According to DFT-LDA, BaFCl (F-43m) has a calculated direct band gap of 5.886 eV.
According to DFT-LDA, Cs2PbZnBr6 (Pmm2) has a lowest zone-center optical phonon frequency (negative if imaginary) of -117.5 cm⁻¹.
At the MACE-MPA-0 (machine-learned potential) level, Ga2Al2N3As (R3m) shows a heat of formation of -0.69 eV/atom.
At the hybrid DFT (HSE06) level, baddeleyite (ZrO2) shows a calculated direct band gap of 5.287 eV. In experiments on it, the smallest direct gap is 5.3 eV (monoclinic, electron energy loss spectroscopy).
At the DFT-LDA level, TiVSi4 (F222) (+2% biaxial strain in the (100) plane) shows an electronic density of states near the Fermi level (within about 0.2 eV) of 0.373 states/eV per atom.
At the DFT (PBEsol) level, Mn2SeTe (C222) shows a net magnetization of 0.00 μB/atom.
At the DFT-LDA level, TiNiCu (I4mm) (under uniaxial strain of +2% in the [110] direction) shows an average volume per atom of 12.2 A^3/atom.
At the DFT (PBEsol) level, RuCoSi2Sb2 (R3m) (biaxially strained by -1% in the (0001) plane) shows a calculated energy gap of 0.00 eV.